Lattice constant a: calculated and measured

NaZn4As3 (R-3m). Calculations give 4.12 Å with DFT-PBEsol and 4.16 Å with DFT-HSE06. In the lab it is 4.169 Å (200 K, diffraction).

CsAlMo2O8 (P-3m1). Calculations give 5.561 Å with DFT-HSE06 and 5.58 Å with DFT-PBEsol. Measurements give 5.551 Å (295 K).

MgIn2Se4 (R-3m). Calculations give 4.07 Å with PBE+D3(BJ), 4.065 Å with r2SCAN+D3(BJ) and 4.067 Å with HSE06+D3. In the lab it is 4.03 Å.

OsSi (Pm-3m). Calculations give 2.961 Å with DFT-PBE, 2.935 Å with DFT-r2SCAN and 2.938 Å with DFT-PBEsol. Measurements give 2.963 Å (CsCl type) and 2.96 Å (B2).

EuMg2Bi2 (P-3m1). Calculations give 4.766 Å with DFT-PBEsol. In the lab it is 4.772 Å (trigonal CaAl2Si2-type, 300 K, powder XRD), 4.77 Å (single crystal, single-crystal X-ray diffraction at 200 K), 4.772 Å (173 K, diffraction) and 4.777 Å (trigonal CaAl2Si2 type, diffraction).

Rb3TiF7 (P4/mbm). Calculations give 8.3 Å with DFT-PBE. Experiment gives 8.202 Å (K3SiF7 type).

hexagonal La2O2S. Calculations give 4.016 Å with DFT-PBEsol, 4.045 Å with DFT-HSE06 and 4.046 Å with PBE0. In the lab it is 4.051 Å (A-type rare earth oxide), 4.051 Å (hexagonal), 4.045 Å (hexagonal) and 4.062 Å (hexagonal).

NdRu2Ge2 (I4/mmm). Calculations give 4.278 Å with DFT-r2SCAN. In the lab it is 4.25 Å (CeAl2Ga2 type).

YMnO3 (P63cm). Calculations give 6.125 Å with DFT-HSE06, 6.124 Å with PBE0 and 6.117 Å with DFT-r2SCAN. Experiment gives 6.142 Å (hexagonal, single crystal, 298 K, after strong-gravity treatment at 400 C, single-crystal X-ray diffraction) and 6.148 Å (hexagonal).

LiOsO3 (R-3c). Calculations give 5.092 Å with DFT-PBEsol, 5.147 Å with DFT-PBE and 5.091 Å with DFT-r2SCAN. Experiment gives 5.07 Å (centrosymmetric R-3c, 300 K, neutron diffraction) and 5.064 Å (300 K, neutron powder diffraction).

L12 LaPd3 (Pm-3m). Calculations give 4.11 Å with DFT (LDA), 4.23 Å with DFT-PBE and 4.203 Å with PBE0. Experiment gives 4.225 Å (diffraction) and 4.233 Å (ordered Cu3Au type).

NbO (Pm-3m). Calculations give 4.234 Å with DFT-PBE, 4.191 Å with DFT-PBEsol and 4.217 Å with DFT-r2SCAN. In the lab it is 4.21 Å (NaCl type) and 4.211 Å (cubic).

UAsS (P4/nmm). Calculations give 3.801 Å with DFT-PBEsol. In the lab it is 3.86 Å (diffraction).

YbH4N2 (I41/amd). Calculations give 5.049 Å with DFT-HSE06. In the lab it is 5.193 Å (tetragonal) and 5.196 Å (293 K, diffraction).

Cr2As (P4/nmm). Calculations give 3.453 Å with DFT (LDA). In the lab it is 3.618 Å (C38), 3.61 Å (tetragonal) and 3.6 Å (Cu2Sb type).

Cs2PoI6 (Fm-3m). Calculations give 12 Å with DFT-r2SCAN and 12.09 Å with DFT-HSE06. Experiment gives 11.698 Å (cubic) and 11.79 Å (diffraction).